| crystal | space group | case | functional | remark | net magnetization [μB/atom] | lab value |
|---|---|---|---|---|---|---|
| monoclinic Nb2Ru7Co3 | Pm | - | PBEsol | - | 0.1 | - |
| tetragonal Sc5MnPd4 | P4/mmm | - | PBEsol | - | 0.1 | - |
| orthorhombic Ir2Co3PtAl2 | Pmmm | - | HSE06 | - | 0.9 | - |
| tetragonal MgRh4CoGa2 | P4/mmm | under +3.6% shear between [001] and [110] | LDA (VWN) | - | 0.4 | - |
| orthorhombic VFeCoNi | Pmmm | same cell size and shape as VFeCoAg | PBEsol | doubtful | 0.5 | - |
| tetragonal TiFe3Al2 | P4/mmm | under biaxial strain of -3.6% in the (001) plane, other dimensions fixed | PBEsol+SOC | - | 0.2 | - |
| Mn3FeHg2Al2 | Fmmm | on the lattice of Mn3FeZn2Al2 | AM05 | - | 1.2 | - |
| monoclinic Cr3AgS8 | C2/m | - | TASK | - | 0.3 | - |
| hexagonal Fe3GaC2 | P6_3/mmc | - | GAM | - | 0.5 | - |
| orthorhombic FeCo2B | Pnma | +2.4% (010) biaxial strain | r²SCAN | - | 1.4 | - |
| orthorhombic Co3Ni | Pmmn | - | PBEsol | - | 1.4 | - |
| tetragonal Pt4CoNi5 | P4/mmm | - | PBEsol | - | 0.6 | - |
| Cr3Ni5 | Cmmm | - | PBEsol | doubtful | 0.2 | - |
| tetragonal Sc2ZrTiCo4 | P4/mmm | +1.2% (100) biaxial strain | r²SCAN | doubtful | 0.3 | - |
| tetragonal YCr2Si2 | I4/mmm | - | PBEsol | - | 0.0 | - |
| orthorhombic Y2Rh2Co | Immm | P = 15 GPa | r²SCAN | - | 0.4 | - |
| monoclinic BaCaMn4As4 | Pm | under biaxial strain of +2% in the (001) plane, other dimensions fixed | PBEsol | - | 0.0 | - |
| monoclinic Cr2Br7Cl | Cm | same cell size and shape as Mo2Br7Cl | HSE06 | - | 0.4 | - |
| NdAlSi2 | P-3m1 | +1.6% biaxial strain in the (0001) plane | LDA | - | 0.9 | - |
| Fe6SnGe | P4/mmm | - | r²SCAN | - | 2.0 | - |
| tetragonal Rb3MnO4 | I-42m | P = 2 GPa | LAK | - | 0.2 | - |
| ZrAl3-type MnPd3 | - | - | r²SCAN | not the ground state | 1.3 | - |
| orthorhombic FePSe | Immm | - | PBEsol | - | 0.2 | - |
| orthorhombic ErSeI | Pmmn | under biaxial strain of +1% in the (001) plane, other dimensions fixed | r²SCAN+D3(BJ) | not the ground state | 1.0 | - |
| tetragonal SmMn2Ge2 | I4/mmm | - | HISS | - | 2.6 | saturation moment per atom 0.74 μB (tetragonal ThCr2Si2-type, FM-2, single crystal, 2 K, vibrating sample magnetometry) |
| rhombohedral CdCr2VO6 | R3 | uniaxial strain ∥ [11-20]: +3%, transverse dimensions constant | HSEsol | - | 0.7 | - |
| MgV2O5 | Cmcm | +2.25% shear strain between [001] and [100] | PBEsol | - | 0.2 | - |
| orthorhombic Dy2FeRu3Si4 | C222 | - | TASK | - | 1.1 | - |
| tetragonal NdIrAs | I4_1md | same cell size and shape as NdIrP | PBEsol | - | 1.1 | - |
| tetragonal Nb2MnAu9 | P4/mmm | - | r²SCAN | - | 0.8 | - |
| rhombohedral MnPtS2 | R-3m | - | LDA | - | 0.5 | - |
| V4Nb2MoWSe16 | Amm2 | - | BEEF-vdW | - | 0.2 | - |